Computed values

formula; space group; method; V/N [Å³/atom]; expt.
La₂Pt₂I; P6₃/mmc, no. 194; r2SCAN+rVV10; 29.6; -
K₂TlAs₅S₉; P1, no. 1; r2SCAN+rVV10; 26.5; -
Bi2Te3-type indium(III) telluride; -; r2SCAN+rVV10; 30.9; In2Te3 (F-43m): volume 35.18 Å³/atom (diffraction)
ScRh₃B₂; P6/mmm, no. 191; DFT (r2SCAN); 12.6; -
La2Y2OsI4; C2/c; DFT (r2SCAN); 37.6; -
rock-salt cesium hydride; Fm3̄m, no. 225; DFT (r2SCAN); 32.4; volume 32.40 Å³/atom (diffraction)
Li₈OF₃; R3̄m, no. 166; r2SCAN+rVV10; 12.2; -
Mn₂RhPd; Fm3̄m, no. 225; DFT (r2SCAN); 14.5; -
potassium tetrachloroplatinate; P4/mmm, no. 123; DFT (r2SCAN); 29.1; volume 29.23 Å³/atom (diffraction)
Ho₃InN; Pm3̄m, no. 221; DFT (r2SCAN); 21.6; volume 21.59 Å³/atom (diffraction)
ordered Rb₀.₅Li₀.₅Br; Cmcm, no. 63; DFT (r2SCAN); 31.7; volume 31.56 Å³/atom (diffraction)
Sc3PtCd5; P-6; DFT (PBEsol); 20.1; -
Sr₅Ga₅Si₃H₂; R3m, no. 160; DFT (r2SCAN); 22.9; -
Pb₂WO₅; Cc, no. 9; DFT (PBEsol); 14.8; -
GaTeBr; Pnnm, no. 58; r2SCAN+rVV10; 30.8; -
Ca₂CdP₂; Cmc2₁, no. 36; DFT (r2SCAN); 23.8; volume 23.95 Å³/atom (296 K, diffraction)
K₂MgCl₄; I4/mmm, no. 139; DFT (r2SCAN); 27.2; -
AgIr₂S₄; Fd3̄m, no. 227; DFT (PBEsol); 18.1; -
NaLaSe₂; R3̄m, no. 166; r2SCAN+rVV10; 28.0; -
ScTiIr; Pnma; DFT (PBE); 18.4; -
KInBr₂; Cmcm, no. 63; optB86b-vdW; 33.7; -
Li₂RhH₃; Immm, no. 71; DFT (PBEsol); 7.6; -
ordered NiHfSe₀.₅S₁.₅; P3m1, no. 156; r2SCAN+rVV10; 17.1; -
Al₂W₂TeO₁₂; Cmm2, no. 35; DFT (r2SCAN); 10.7; -
FeSi-type PdGa; -; DFT-LDA; 14.1; volume 14.68 Å³/atom (295 K, diffraction)
Zr2CBr2; P-3m1; r2SCAN+rVV10; 20.0; -
NaRhIn₂; Cmcm, no. 63; DFT (r2SCAN); 21.5; -
InMo₆Se₈ Chevrel phase; -; DFT (r2SCAN); 21.7; -
TiO2; Cmmm; DFT (r2SCAN); 10.9; TiO2 (P42/mnm): volume 10.39 Å³/atom (300 K, diffraction)
V₄MoO₁₃; Pmm2, no. 25; DFT (r2SCAN); 13.1; -
Sr₄Ni₂Ge; P3̄m1, no. 164; DFT (r2SCAN); 34.1; -
TbTl9; Cmmm; DFT (r2SCAN); 28.7; -